DFT results

Formula	Symmetry	experimental value	Theory	Remark	Result
Cs4NbAlAs4	I222, no. 23	-	r²SCAN+rVV10	-	volume 36.2 Å³ per atom
Ba2LuZrHO5	Cm, no. 8	-	r2SCAN	-	volume 15.4 Å³ per atom
(0001) La24Cu21Sb32 surface	R3, no. 146	-	r2SCAN	-	surface energy 1.04 J/m²
(107) Sc2TiAl6 surface	I41/amd, no. 141	-	r2SCAN	-	surface energy 1.49 J/m²
silver ferrite (AgFeO2)	Pna21, no. 33	AgFeO2 (R-3m): volume 12.39 Å³/atom (diffraction)	r2SCAN	-	volume 13.8 Å³ per atom
(101) Ti3VO8 surface	C222, no. 21	-	r²SCAN+U	-	adsorption energy of H on an anion -0.92 eV
(001) ScPd5Sn surface	P4/mmm, no. 123	-	r2SCAN	-	work function 4.68 eV
Mg2Sc2Zr2N3	P-3m1, no. 164	-	r2SCAN	the magnetic order is undecided	largest atomic moment 0.09 μB; magnetisation 0.05 T; size of the spin polarisation at Fermi level 34 %; lead of parallel spins over the best other order 3.6 meV per magnetic atom